First-principles data

| Formula | Space group | Case | Functional | Remark | Result | experimental value |
|---|---|---|---|---|---|---|
| ScIn2GaO6 | R3 | +1% biaxial strain in the (0001) plane | DFT (LDA) | - | electron effective mass 0.27 m_e | - |
| monoclinic MnNiO2 | C2/m, monoclinic | - | DFT-PBEsol | - | density 6.418 g/cm³; mean distance to the nearest neighbour 2.105 Å; lattice constant a 5.238 Å; lattice constant b 3.038 Å; lattice constant c 5.046 Å; β of the conventional cell 110.2 ° | - |
| Zn5SSe2Te2 | Imm2 | - | PET-OMAD-S+D3(BJ) (machine-learned potential) | without LO-TO splitting | highest zone-center phonon 290 cm-1 | - |
| pyrite-type PtSb2 | Pa-3, cubic | - | DFT (r2SCAN) | - | volume 22.9 Å³/atom | volume = 22.28 Å³/atom (diffraction) |
| rhombohedral Co3GePtSi3 | R3, rhombohedral | - | PW91 | - | density of states within about 0.2 eV of the Fermi level 0.460 states/eV per atom | - |
| CdI2-type I2Mg | - | +1.6% biaxial strain in the (0001) plane | DFT (LDA) | without LO-TO splitting | highest zone-center phonon 259 cm-1 | - |
| GeSi3O8 | Cmmm | - | DFT-PBEsol | - | volume 8.2 Å³/atom | - |
| monoclinic Al3CoNi2 | P2/m, monoclinic | - | DFT-PBEsol | - | formation energy -0.65 eV/atom | - |
| rhombohedral KNbO3 | R3m | +1% uniaxial strain along [11-20], other dimensions held | DFT-PBE | - | computed band gap 2.49 eV | - |
| trigonal Ga3InSe4 | P3m1, trigonal | - | DFT (LDA) | - | computed smallest direct gap 0.376 eV | - |
| hexagonal Sb8Si3Zr3 | P-6, hexagonal | - | DFT-PBEsol | - | density 6.761 g/cm³; mean distance to the nearest neighbour 2.827 Å; lattice constant a 11.22 Å; lattice constant c 3.003 Å; mean distance from the Sb site to its first shell of neighbours 2.902 Å | - |
| pyrochlore La2O7Ti2 | - | +1% uniaxial strain along [110] | DFT (r2SCAN) | - | computed band gap 3.25 eV | unstrained La2O7Ti2 (monoclinic perovskite, P21): band gap = 3.8 eV |
| rhombohedral Nb3Sn2V3 | R32, rhombohedral | +1.6% biaxial strain in the (0001) plane, other dimensions held | DFT-PBE | - | density of states within about 0.2 eV of the Fermi level 1.310 states/eV per atom | - |
| orthorhombic Co2Si2TiV | Pmn2_1, orthorhombic | +0.75% biaxial strain in the (001) plane | DFT (LDA) | - | density of states within about 0.4 eV of the Fermi level 0.831 states/eV per atom | - |
| matlockite-type BiIO | - | - | DFT (r2SCAN) | - | hole mass (harmonic mean over directions) 0.630 m_e | - |
| hexagonal Mg2Pt | P6_222, hexagonal | - | PET-OMat-S (machine-learned potential) | - | volume 19.1 Å³/atom | - |
| FeB-type CuLa | - | - | WC | - | computed band gap 0.00 eV | - |
| cubic Al4As3P | P-43m, cubic | - | PET-OMAD-S (machine-learned potential) | - | bulk modulus 71 GPa | - |
| orthorhombic O3S3W2 | Cmmm, orthorhombic | - | DFT-PBEsol | without LO-TO splitting | highest zone-center phonon 731 cm-1 | - |
| orthorhombic O3SiZn | Ibam, orthorhombic | +2% biaxial strain in the (100) plane | MACE-MPA-0 (machine-learned potential) | - | volume 14.6 Å³/atom | unstrained O3SiZn (C2/c): volume = 11.05 Å³/atom (diffraction) |
| SnMoS2Se2 | P-6m2 | +3% biaxial strain in the (0001) plane, other dimensions held | rev-vdW-DF2 | - | lowest optical phonon at the zone centre (negative if imaginary) -73.24 cm⁻¹ | - |
| NaCl-type AsZr | - | +1.5% biaxial strain in the (001) plane, other dimensions held | DFT-PBEsol | doubtful | energy relative to the unstrained cell 8.931 meV/atom | - |
| monoclinic Ag5In3O4 | C2/m, monoclinic | - | DFT-PBEsol | doubtful: the average over energy may be far from the value at the Fermi level itself, and can even change the other way | density of states within about 0.4 eV of the Fermi level 0.203 states/eV per atom | - |
| trigonal Ge2SbScTe5 | P3m1, trigonal | -1.2% biaxial strain in the (0001) plane | DFT (LDA) | doubtful: the gap is so narrow that the bands may be inverted | electron effective mass 0.47 m_e | - |